DFT results

Sc6WO12 in R-3, at 1.5 GPa by DFT-PBEsol → average volume per atom 11.1 Å³/atom; vs measured: Sc6WO12 (R-3) at ambient pressure: volume 11.66 Å³/atom (diffraction)
gallium(II) sulfide in R-3m by DFT (LDA) → average volume per atom 20.9 Å³/atom; vs measured: GaS (P63/mmc): volume 21.57 Å³/atom (diffraction)
NaCl-type neptunium monophosphide by DFT-r2SCAN → average volume per atom 23.2 Å³/atom
RuO4 in C2/c, -1.5% uniaxial strain along [100] by r2SCAN+D3(BJ) → average volume per atom 14.4 Å³/atom
ZrRuOsAl in F-43m by DFT-PBEsol → average volume per atom 15.2 Å³/atom
PdNiSn in P-62m by r2SCAN+rVV10 → average volume per atom 15.3 Å³/atom
GdPd2Si2 in I4/mmm, -1.5% [001] uniaxial strain by DFT-r2SCAN → average volume per atom 17.1 Å³/atom
Sr4Ga6O12S in I-43m by DFT-r2SCAN → average volume per atom 18.7 Å³/atom
SbO2 in I41/amd by DFT-r2SCAN → average volume per atom 15.3 Å³/atom; vs measured: SbO2 (Pna21): volume 12.83 Å³/atom (diffraction)
Ta3AgAu2Zn6 in Cmmm by DFT-r2SCAN → average volume per atom 15.7 Å³/atom
Al3BP4 in Amm2 by MACE-MPA-0 (machine-learned potential) → average volume per atom 18.6 Å³/atom
Ti8Ir3Ag in P4/mmm by DFT-r2SCAN → average volume per atom 15.8 Å³/atom
BaAg2As2 in I4/mmm by DFT-r2SCAN → average volume per atom 23.5 Å³/atom; vs measured: volume 23.02 Å³/atom (295 K, diffraction)
Y2Ni3TlGe4 in P-4m2 by MACE-MPA-0 (machine-learned potential) → average volume per atom 17.9 Å³/atom
Pr2HfN2S2 in I4/mmm by MACE-MPA-0 (machine-learned potential) → average volume per atom 18.4 Å³/atom
Pb3Mg2Se5 in R-3m, biaxially strained by -1% in the (11-20) plane by DFT-PBEsol → average volume per atom 24.8 Å³/atom
HfTaS3Se in Cm by rev-vdW-DF2 → average volume per atom 21.1 Å³/atom
Al2TeO6 in P-31m, biaxially strained by +3% in the (11-20) plane by DFT-PBEsol → average volume per atom 9.7 Å³/atom
SO2 in Cc by r2SCAN+D3(BJ) → average volume per atom 17.9 Å³/atom; vs measured: SO2 (Aea2): volume 18.45 Å³/atom (143 K, diffraction)
CdTiCl6 in R-3 by DFT-PBEsol → average volume per atom 22.9 Å³/atom
ScCrO4 in I41/amd, no spin by DFT-r2SCAN → average volume per atom 11.7 Å³/atom
rock-salt yttrium nitride, +1.5% [001] uniaxial strain by MS2 → average volume per atom 14.7 Å³/atom; vs measured: unstrained YN (Fm-3m): volume 14.65 Å³/atom (diffraction)
LaPtPO in P4/nmm by SevenNet-0 (machine-learned potential) (remark: doubtful: it relaxed to a cell whose proportions differ from the given one's by over 8%) → average volume per atom 18.4 Å³/atom
chalcopyrite copper indium telluride by PET-MAD-S 1.6 (machine-learned potential) → average volume per atom 30.3 Å³/atom; vs measured: volume 29.33 Å³/atom (diffraction)
Mn2CuC in R-3m by PET-OMat-S (machine-learned potential) → average volume per atom 10.8 Å³/atom
Y2Ni3ZnGe4 in P-4m2 by DFT-HSE06 → average volume per atom 16.2 Å³/atom
MoIr3 in Cmcm by DFT-PBEsol → average volume per atom 14.2 Å³/atom; vs measured: MoIr3 (P63/mmc): volume 14.29 Å³/atom (diffraction)
Ba2HgS3 in Pnma by DFT-PBEsol → average volume per atom 27.3 Å³/atom
SrNi2F8 in I422 by PBE+U → average volume per atom 14.7 Å³/atom
AgCNSe in Pnnm, biaxially strained by +1.2% in the (010) plane by SevenNet-l3i5 (machine-learned potential) → average volume per atom 24.5 Å³/atom
A15 Nb3Te by AM05 → average volume per atom 17.9 Å³/atom
Si3Ge4 in C2/m by DFT-r2SCAN → average volume per atom 21.5 Å³/atom